{"compound": "cubic Cs3Sb", "system": "+0.8% biaxial strain in the (110) plane", "method": "DFT (PBE)", "calculated E_gap [eV]": 0.57, "observed": "unstrained Cs3Sb (DO3, Fm-3m): band gap = 1.6 eV"}
{"compound": "chalcopyrite CuGaSe2", "system": "-1.2% biaxial strain in the (001) plane", "method": "mBJ", "calculated E_gap [eV]": 1.06, "observed": "unstrained CuGaSe2 (chalcopyrite, I-42d): band gap = 1.68 eV (300 K)"}
{"compound": "CsI", "space_group": "Fm-3m", "method": "hybrid DFT (HSE06)", "calculated E_gap [eV]": 4.98, "observed": "CsI (Pm-3m): band gap = 6.2 eV"}
{"compound": "SiGeC14", "space_group": "Imm2", "system": "+3% biaxial strain in the (001) plane, other dimensions held", "method": "DFT (PBE)", "calculated E_gap [eV]": 1.61}